At the PBEsol level, perovskite BaZrS3 (Pnma) (-3% biaxial strain in the (010) plane) shows a lattice constant a of 6.870 Å, a length of lattice vector b of 10.21 Å, a c-axis lattice parameter of 6.741 Å, a D_calc of 4.564 g/cm^3, a mean NN distance of 2.619 Å and a smallest first-neighbour distance of barium of 3.094 Å. In experiments on BaZrS3 (orthorhombic distorted perovskite (GdFeO3 type), Pnma), a = 7.053, b = 9.973 Å (powder, Pnma setting, X-ray diffraction, on the paper's own axes).
At the PBEsol level, Co6Pd (C2/m) (-3% biaxial strain in the (100) plane) shows a lattice constant a of 8.146 Å, a length of lattice vector b of 3.430 Å, a c-axis lattice parameter of 5.424 Å, a D_calc of 10.15 g/cm^3, a mean NN distance of 2.379 Å and a smallest first-neighbour distance of palladium of 2.488 Å.
At the PBEsol level, Al1 As1 Ga1 N1 (P3m1) shows a lattice constant a of 3.561 Å, a c-axis lattice parameter of 5.989 Å, a D_calc of 4.688 g/cm^3, a mean NN distance of 2.059 Å, a smallest first-neighbour distance of gallium of 2.122 Å and a maximum first-shell Ga–neighbour separation r_max of 2.122 Å.
At the PBE level, C7 Dy1 Mn1 Y2 (Cmcm) shows a lattice constant a of 3.463 Å, a length of lattice vector b of 13.02 Å and a c-axis lattice parameter of 11.68 Å.
According to PBE+U, Ba2 Co1 Ge2 O7 (P-421m) has a lattice constant a of 8.462 Å and a c-axis lattice parameter of 5.620 Å. In the lab, it shows a = 8.392, c = 5.561 Å (300 K, diffraction).
According to PBE, B1 Co1 La1 Ni2 (Imma) has a lattice constant a of 4.888 Å, a length of lattice vector b of 7.150 Å and a c-axis lattice parameter of 8.223 Å.
According to PBE, PbSi5Ge6 (P3m1) has a lattice constant a of 4.032 Å, a c-axis lattice parameter of 20.13 Å, a D_calc of 4.590 g/cm^3, a mean NN distance of 2.450 Å, a smallest first-neighbour distance of germanium of 2.403 Å and a maximum first-shell Ge–neighbour separation r_max of 2.788 Å.
At the PBE level, Al2 La1 O6 Y1 (P4/mmm) (-1.5% biaxial strain parallel to (001)) shows a lattice constant a of 5.256 Å, a c-axis lattice parameter of 3.803 Å, a D_calc of 5.971 g/cm^3, a mean NN distance of 2.021 Å, a smallest first-neighbour distance of oxygen of 1.859 Å and a maximum first-shell O–neighbour separation r_max of 1.901 Å.
According to PBEsol, HfTiGe2Si2 (F222) has a lattice constant a of 4.990 Å, a length of lattice vector b of 8.542 Å, a c-axis lattice parameter of 8.831 Å, a D_calc of 7.549 g/cm^3 and a mean NN distance of 2.624 Å.
At the r²SCAN level, Ag1 In1 Sn2 (P-6m2) (-3% [11-20] uniaxial strain) shows a lattice constant a of 4.509 Å, a c-axis lattice parameter of 12.13 Å, a D_calc of 7.352 g/cm^3, a mean NN distance of 2.903 Å, a smallest first-neighbour distance of indium of 2.984 Å and a maximum first-shell In–neighbour separation r_max of 3.355 Å.
According to PBE, As1 Ga1 Ni2 (Pmn21) has a lattice constant a of 3.472 Å, a length of lattice vector b of 5.451 Å, a c-axis lattice parameter of 5.848 Å, a D_calc of 7.864 g/cm^3 and a mean NN distance of 2.368 Å.
According to PBEsol, Hg1 Mg1 Se2 (P3m1) has a lattice constant a of 4.291 Å, a c-axis lattice parameter of 6.918 Å, a D_calc of 5.762 g/cm^3, a mean NN distance of 2.601 Å, a smallest first-neighbour distance of selenium of 2.583 Å and a maximum first-shell Se–neighbour separation r_max of 2.659 Å.
According to PBEsol, N1 Nb1 Ta1 (P3m1) (+0.5% [0001] uniaxial strain) has a lattice constant a of 3.092 Å, a c-axis lattice parameter of 4.834 Å, a D_calc of 11.95 g/cm^3, a mean NN distance of 2.154 Å, a smallest first-neighbour distance of nitrogen of 2.150 Å and a maximum first-shell N–neighbour separation r_max of 2.161 Å.
According to r²SCAN, La2Ag3Cu3Al4 (Amm2) (-1.6% uniaxial strain along [010]) has a lattice constant a of 8.683 Å, a length of lattice vector b of 5.331 Å, a c-axis lattice parameter of 9.551 Å, a D_calc of 6.760 g/cm^3, a mean NN distance of 2.698 Å and a smallest first-neighbour distance of silver of 2.650 Å.
According to r²SCAN, Nb2 O8 Ti1 W1 (Cm) (P = 3 GPa) (remark: doubtful: the cells may differ in a second way, such as a distortion that only some of them made, so their differences needn't come from the stated change) has a lattice constant a of 12.41 Å, a length of lattice vector b of 3.978 Å, a c-axis lattice parameter of 6.337 Å, a D_calc of 6.070 g/cm^3, a mean NN distance of 1.909 Å and a smallest first-neighbour distance of tungsten of 1.903 Å.
According to PBEsol, a 2D sheet of Nb1 S8 W3 (+2.4% uniaxial strain along the shortest lattice vector) has a lattice constant a of 3.271 Å, a length of lattice vector b of 11.01 Å, a mean NN distance of 2.399 Å, a vertical height h between the lowest and highest atoms of 3.110 Å, a smallest first-neighbour distance of niobium of 2.443 Å and a maximum first-shell Nb–neighbour separation r_max of 2.461 Å.